Computed values

YCaLiN2 (space group P3m1) by r2SCAN, of the electrons alone, at long wavelengths -> birefringence magnitude 0.094, optical index n 2.382
VO2(OH) (space group Cc) by r2SCAN, of the electrons alone, at long wavelengths -> birefringence magnitude 0.421, optical index n 2.390
Bi2YO4I (space group P4/mmm) by r2SCAN, of the electrons alone -> birefringence magnitude 0.195, optical index n 2.449
ordered Sn0.5Si0.5 (space group P63mc) by HSE06+D3, of the electrons alone, at long wavelengths -> birefringence magnitude 0.125, optical index n 3.560
KTiIO6 (space group P312) by r2SCAN, of the electrons alone -> birefringence magnitude 0.422, optical index n 1.852
Sn3Se2Br2 (space group C2/m) by r2SCAN, of the electrons alone, at long wavelengths -> birefringence magnitude 0.965, optical index n 3.302
spinel CdY2Se4 by r2SCAN, of the electrons alone, at long wavelengths -> birefringence magnitude 0.000, optical index n 2.529
MgLiAsO4 (space group Pnma) by HSE06, of the electrons alone, at long wavelengths -> birefringence magnitude 0.043, optical index n 1.664
NaAuTe (space group Cmcm) by r2SCAN, of the electrons alone, at long wavelengths -> birefringence magnitude 0.530, optical index n 2.588
ThCuAgTe3 (space group Cmcm) by r2SCAN, of the electrons alone, at long wavelengths -> birefringence magnitude 0.132, optical index n 3.685
HgTl3Br5 (space group P4/mmm) by r2SCAN, of the electrons alone -> birefringence magnitude 0.077, optical index n 2.371
Mg2BaF6 (space group Fm-3m) by r2SCAN, of the electrons alone, at long wavelengths -> birefringence magnitude 0.000, optical index n 1.453
LiTlSe2 (space group I-4m2) by r2SCAN, of the electrons alone, at long wavelengths -> birefringence magnitude 0.205, optical index n 2.900
LiBaF3 (space group Pm-3m) by HSE06, of the electrons alone, at long wavelengths -> birefringence magnitude 0.000, optical index n 1.560 [lab value: refractive index 1.544 (powder, at 589 nm, grain immersion)]
β-CdAg2I4 (space group I-42m) by r2SCAN, of the electrons alone, at long wavelengths -> birefringence magnitude 0.006, optical index n 2.122
TlTaBr5Cl3 (space group P1) by r2SCAN, of the electrons alone, at long wavelengths -> birefringence magnitude 0.474, optical index n 2.167
Bi2S3 (space group Pnma) by r2SCAN, of the electrons alone, at long wavelengths -> birefringence magnitude 0.502, optical index n 3.370
AlCdSiAs3 (space group C2221) by r2SCAN, of the electrons alone, at long wavelengths -> birefringence magnitude 0.022, optical index n 3.200
Hf2PbBaO6 (space group Fm-3m) by HSE06, of the electrons alone, at long wavelengths -> birefringence magnitude 0.000, optical index n 2.210
Hg2Sb3Cl (space group C2/c) by r2SCAN, of the electrons alone, at long wavelengths -> birefringence magnitude 0.507, optical index n 3.549
AuKTe (space group Cmcm) by r2SCAN, of the electrons alone, at long wavelengths -> birefringence magnitude 0.554, optical index n 2.290
HfClF3 (space group Cmcm) by r2SCAN, of the electrons alone, at long wavelengths -> birefringence magnitude 0.168, optical index n 1.627
ThAu2Tl2Te4 (space group C2/m) by r2SCAN, of the electrons alone, at long wavelengths -> birefringence magnitude 0.427, optical index n 3.681
BaRbBr3 (space group R3c) by r2SCAN, of the electrons alone, at long wavelengths -> birefringence magnitude 0.014, optical index n 1.609